Simulation summary

- trigonal CaMg$_2$As$_2$ (space group P-3m1), on the lattice of CaMg2P2: DD-PBE0 theoretical energy band gap 1.79 eV
- rhombohedral ordered SnS$_{1.75}$Se$_{0.25}$ (space group R3m), at 3 GPa: r2SCAN volume change -5.834 %
- orthorhombic Be$_2$C$_3$ (space group Pnnm): vdW-DF3-opt1 ΔH$_f$ 0.27 eV per atom
- MgCdHgSe3 (space group P3m1): GLLB-SC theoretical lowest direct bandgap 1.014 eV
- Föppl-structure LiO, -1.5% uniaxial strain along [11-20], other dimensions held: TASK theoretical energy band gap 3.31 eV [experiment: unstrained LiO (P63/mmc): optical gap = 3.0 eV (powder, 295 K, UV/Vis diffuse reflectance)]
- ZnSiP2 (space group Cm): PET-OMAD-S+D3(BJ) (machine-learned potential) highest phonon frequency at q = 0 for the cell used in the calculation 517.3 cm-1
- trigonal Se (space group P3$_1$21): r²SCAN+D3(BJ) (remark: without LO-TO splitting) highest-frequency Γ mode without LO–TO splitting 235 cm-1 [experiment: highest zone-centre phonon = 237 cm⁻¹ (trigonal, A1 mode, Raman scattering)]
- orthorhombic LuTi$_2$AlGa$_3$ (space group Fmm2): LDA (remark: doubtful: it includes the strain energy of another functional's geometry) ΔH$_f$ -0.54 eV per atom
- tetragonal Cs$_4$BaSr$_3$Bi$_4$ (space group I-42m): PBE0+SOC compression modulus 13 GPa
- monoclinic Cu$_2$InGaSe$_2$Te$_2$ (space group C2), -3% biaxial strain in the (001) plane: PBEsol theoretical energy band gap 0.00 eV
- Sn2Ge3C (space group P3m1), +1.2% biaxial strain in the (10-10) plane: MS0 theoretical energy band gap 0.00 eV
- monoclinic Y$_2$O$_2$S (space group C2/c), on the lattice of Bi2O2S: r2SCAN lowest optical phonon frequency at Γ (imaginary shown as negative) -26.86 cm-1, mean electronic dielectric constant ε$_∞$ 4.841, zero-frequency electronic refractive index (directional average) 2.200 [experiment: unstrained Y2O2S (P-3m1): refractive index = 2.16]